Crystal, Symmetry, Case, Theory, Remark, Result, expt.
ScInN2, "Cm, #8", -, r2SCAN, -, volume per atom 15 Å3/atom, -
Bi2O2Se, "I4/mmm, #139", -, PBE+D3(BJ), -, volume per atom 19 Å3/atom, volume 18.49 Å³/atom (diffraction)
ZrMoCS, P-6m2, -, PBEsol, -, volume per atom 14 Å3/atom, -
NiCo2Fe3, "Cmmm, #65", uniaxially strained by +3% along [100], PET-OMat-S (machine-learned potential), -, "energy relative to the unstrained structure 3.380 meV per atom; σ (uniaxial, tension positive) 2.566 GPa", -
ScLa3O6, "R-3, #148", -, vdW-DF-cx, doubtful: it includes the strain energy of another functional's geometry, E_f -3.6 eV per atom, -
NiLi4TeO6, "C2, #5", -, r2SCAN, -, magnetic moment 0.2 Bohr magnetons per atom, -
Zr3HfCN3, "R3m, #160", uniaxially strained by +0.5% along [1-100], PBEsol, -, volume per atom 12 Å3/atom, -
InGaS2, -, sheet, r2SCAN, doubtful, harmonic average of the effective mass of holes over crystal directions 3.535 m₀, -